Thermal expansion at 300 K: calculated and measured

CsCl-type MgAg. Calculations give 23.11 10⁻⁶/K with PET-OMAD-S (machine-learned potential), 19.19 10⁻⁶/K with DFT (LDA), 20.64 10⁻⁶/K with DFT-PBEsol and 22.46 10⁻⁶/K with DFT-PBE. Measurements give 21 10⁻⁶/K (293 K).

MgAl2O4 spinel (Fd-3m). Calculations give 5.8 10⁻⁶/K with DFT-r2SCAN, 5.3 10⁻⁶/K with a learned potential, quasi-harmonic to first order, on a structure that the potential relaxed and DFT didn't and 5.7 10⁻⁶/K with r2SCAN, quasi-harmonic to first order. In the lab it is 7.6 10⁻⁶/K (spinel).

Gd3GaO6 (Cmc21). Calculations give 8.2 10⁻⁶/K with DFT-r2SCAN and 8.6 10⁻⁶/K with r2SCAN, quasi-harmonic to first order. Measurements give 9.76 10⁻⁶/K (polycrystal, 298 to 1273 K, high-temperature X-ray diffraction).

α-Al2O3 (R-3c). Calculations give 5.6 10⁻⁶/K with r2SCAN, quasi-harmonic to first order, 5.7 10⁻⁶/K with fully quasi-harmonic phonons in HSE06 (with r2SCAN's k-mesh correction), 5.6 10⁻⁶/K with first-order quasi-harmonic phonons in HSE06 (with r2SCAN's k-mesh correction), 5.3 10⁻⁶/K with a learned potential, quasi-harmonic to first order, on a structure that the potential relaxed and DFT didn't and 5.7 10⁻⁶/K with DFT-r2SCAN. Experiment gives 9 10⁻⁶/K (density 3.80 g/cm3) and 5.5 10⁻⁶/K (polycrystal, 293 K).

anatase TiO2 (I41/amd). Calculations give 5.8 10⁻⁶/K with PBEsol, quasi-harmonic to first order, 5.021 10⁻⁶/K with DFT-PBEsol, 4.915 10⁻⁶/K with DFT-r2SCAN, 8.1 10⁻⁶/K with PET-OMAD, quasi-harmonic to first order (on a structure that the potential relaxed and DFT didn't), by a learned potential and 6.037 10⁻⁶/K with PET-OMAD-S (machine-learned potential). Measurements give 10.2 10⁻⁶/K (anatase, polycrystal) and 5.78 10⁻⁶/K (298.15 K, synchrotron powder X-ray diffraction).

SrHfO3 (Pnma). Calculations give 7.9 10⁻⁶/K with DFT-r2SCAN and 7.8 10⁻⁶/K with r2SCAN, quasi-harmonic to first order. In the lab it is 11.3 10⁻⁶/K (orthorhombic perovskite, ceramic, 300 to 1100 K, average linear, high-temperature X-ray diffraction).

B6As (R-3m). Calculations give 3.2 10⁻⁶/K with r2SCAN+rVV10, quasi-harmonic to first order, 3.2 10⁻⁶/K with r2SCAN, quasi-harmonic to first order, 3.2 10⁻⁶/K with DFT-r2SCAN and 3.2 10⁻⁶/K with r2SCAN+rVV10. In the lab it is 5.1 10⁻⁶/K (298 to 1280 K, synchrotron X-ray powder diffraction).

D03 Fe3Si. Calculations give 16.8 10⁻⁶/K with DFT-r2SCAN. Measurements give 11 10⁻⁶/K (BiF3 type (D03)) and 14.4 10⁻⁶/K (298 K).

Heusler HfPd2Al (Fm-3m). Calculations give 13.8 10⁻⁶/K with PBEsol, fully quasi-harmonic, 13.26 10⁻⁶/K with PET-OMAD-S (machine-learned potential), 11.78 10⁻⁶/K with DFT-PBEsol and 12.6 10⁻⁶/K with PBEsol, quasi-harmonic to first order. Measurements give 14 10⁻⁶/K (cubic Heusler, 293 to 723 K, high-temperature powder x-ray diffraction).

rock-salt ThN (Fm-3m). Calculations give 6.511 10⁻⁶/K with DFT-r2SCAN and 5.633 10⁻⁶/K with DFT-PBEsol. In the lab it is 7.39 10⁻⁶/K (295 to 1173 K, lattice parameter against temperature) and 7.38 10⁻⁶/K (rock salt).

orthorhombic Co2Si. Calculations give 10.3 10⁻⁶/K with r2SCAN, quasi-harmonic to first order and 11 10⁻⁶/K with DFT-r2SCAN. Experiment gives 9.4 10⁻⁶/K.

Y3GaO6 (Cmc21). Calculations give 8.5 10⁻⁶/K with r2SCAN, quasi-harmonic to first order and 8.1 10⁻⁶/K with DFT-r2SCAN. Experiment gives 10.7 10⁻⁶/K (polycrystal, 69.98% dense, 295 to 1273 K, dilatometry).

bcc Ta. Calculations give 7.862 10⁻⁶/K with PET-OMAD-S (machine-learned potential), 7.109 10⁻⁶/K with DFT-PBE, 6.625 10⁻⁶/K with DFT-PBEsol and 6.5 10⁻⁶/K with DFT-r2SCAN. Experiment gives 6.5 10⁻⁶/K (bcc, 293 K), 6.58 10⁻⁶/K (mean, mostly over 0-100 C), 6.3 10⁻⁶/K (bcc, 298 K) and 6.6 10⁻⁶/K (fibre).

two-layer pseudowollastonite (CaSiO3) (C2/c). Calculations give 14 10⁻⁶/K with DFT-r2SCAN and 12.9 10⁻⁶/K with r2SCAN, quasi-harmonic to first order. Experiment gives 11.2 10⁻⁶/K (α, 298 to 973 K, mean), 11.18 10⁻⁶/K (α, 298 to 1273 K) and 9.9 10⁻⁶/K (α, 298 to 773 K).

Ti2AlC MAX phase (P63/mmc). Calculations give 6.8 10⁻⁶/K with DFT-r2SCAN, 7 10⁻⁶/K with DFT-PBEsol, 6.8 10⁻⁶/K with PBEsol, quasi-harmonic to first order and 6.9 10⁻⁶/K with a learned potential, quasi-harmonic to first order, on a structure that the potential relaxed and DFT didn't. Measurements give 8.1 10⁻⁶/K (average over a and c axes, X-ray diffraction) and 8.8 10⁻⁶/K (211 MAX phase, polycrystal, dilatometry).

hexagonal La2O3 (P-3m1). Calculations give 12.6 10⁻⁶/K with DFT-PBEsol, 14.4 10⁻⁶/K with r2SCAN, fully quasi-harmonic, 13.2 10⁻⁶/K with DFT-r2SCAN and 13.2 10⁻⁶/K with r2SCAN, quasi-harmonic to first order. In the lab it is 11.9 10⁻⁶/K (298 to 1053 K) and 12.01 10⁻⁶/K (300 to 1273 K).